First-principles data

| Formula | Symmetry | Case | lab value | Theory | Volume per atom [Å3/atom] |
|---|---|---|---|---|---|
| orthorhombic Fe₂O₅Ti | #36 | +1.5% uniaxial strain along [100] | unstrained Fe2O5Ti (C2/c): volume 10.43 Å³/atom (diffraction) | rigid-ion Morse (force field) | 11 |
| Na2MgPb | P63/mmc | - | volume 28.75 Å³/atom (293 K, diffraction) | LAK | 30 |
| orthorhombic Al₃TaTi₂ | #47 | - | - | DFT-PBE | 16 |
| orthorhombic CaMgSi | #62 | +1.6% uniaxial strain along [001] | unstrained CaMgSi (Pnma): volume 22.93 Å³/atom (296 K, diffraction) | DFT-PBE | 23 |
| orthorhombic BiO₆Sr₂Ta | #38 | - | - | PET-MAD-S 1.6 (machine-learned potential) | 17 |
| hexagonal ordered Si₀.₂₅Ge₀.₇₅ | #186 | - | - | GFN1-xTB (tight binding) | 24 |
| MgZnSc4O8 | F-43m | - | - | DFT-PBEsol | 12 |
| HfO2 | P42/nmc | -3% biaxial strain in the (001) plane | unstrained HfO2 (P21/c): volume 11.53 Å³/atom (diffraction) | DFT-PBEsol | 10 |
| L12 Pt3Ga | Pm-3m | - | Pt3Ga (P4/mbm): volume 14.76 Å³/atom (diffraction) | DFT-PBE | 15 |
| hexagonal RuW | #187 | - | - | DFT-PBEsol | 15 |
| monoclinic O₈Ta₃W | #8 | at 6 GPa | - | DFT (r2SCAN) | 13 |
| tetragonal Cu₃In₄ | #139 | +3% biaxial strain in the (100) plane | - | PET-OMat-S (machine-learned potential) | 21 |
| B20 FeSi | - | -2% biaxial strain in the (111) plane | - | DFT-PBEsol | 11 |
| orthorhombic O₂Rb₂Sn | #19 | - | volume 24.10 Å³/atom (diffraction) | DFT (r2SCAN) | 24 |
| orthorhombic ordered Ba₀.₅Sr₀.₅Hf₀.₅Ti₀.₅O₃ | #47 | - | - | MACE-MPA-0+D3(BJ) (machine-learned potential) | 13 |
| monoclinic ordered Pb₃Hg₀.₅Zn₀.₅Te₄ | #10 | - | - | SevenNet-l3i5 (machine-learned potential) | 35 |